compound; symmetry; method; remark; bulk modulus [GPa]; measured
strontium manganese zirconium oxide Sr2MnZrO6; Fm-3m, No. 225; r2SCAN+U; -; 179; -
BaCaGeS4; P21/m; r2SCAN+rVV10; -; 39; -
Zn3Sb4O6F6; I-43m; DFT (r2SCAN); -; 81; -
TiCo6Ge6; P6/mmm; DFT (r2SCAN); -; 188; -
SrTiO3; P4mm; DFT (r2SCAN); -; 162; SrTiO3 (perovskite, cubic, Pm-3m): bulk modulus 174.1 GPa (298 K, adiabatic, from single-crystal elastic constants, ultrasonic pulse)
BaTiSe3; P63/mmc; r2SCAN+rVV10; -; 46; -
strontium aluminum oxide SrAl12O19; P63/mmc, No. 194; DFT (r2SCAN); -; 215; -
super-tetragonal BiFeO3; -; r2SCAN+U; -; 98; BiFeO3 (R3c): bulk modulus 100 GPa (powder, synchrotron XRD in a diamond anvil cell at room temperature)
ordered W0.5Mo0.5O3; R3m, No. 160; DFT (r2SCAN); -; 138; -
CaAgBi intermetallic; P63/mmc, No. 194; r2SCAN+rVV10; -; 41; -
barium palladium antimonide BaPd2Sb2; I4/mmm, No. 139; r2SCAN+rVV10; -; 76; -
trigonal HoH3; -; DFT (r2SCAN); In frozen waves, with the same functional and other k-points, the mode nearest to the one at 294i cm⁻¹ lies at 255i, so that frequency is doubtful; 87; bulk modulus 87 GPa (compression in silicone oil)
Bi2TeO6; Cmce, No. 64; DFT (r2SCAN); -; 116; -
Bi4Ti3O12; I4/mmm; DFT (r2SCAN); -; 140; -
As3Se4; R-3m, No. 166; r2SCAN+rVV10; In frozen waves, with the same functional and other k-points, the mode nearest to the one at 92i cm⁻¹ lies at 75i, so that frequency is doubtful; 34; -
barium titanium oxide Ba3TiO5; I4/mcm, No. 140; DFT (r2SCAN); -; 75; -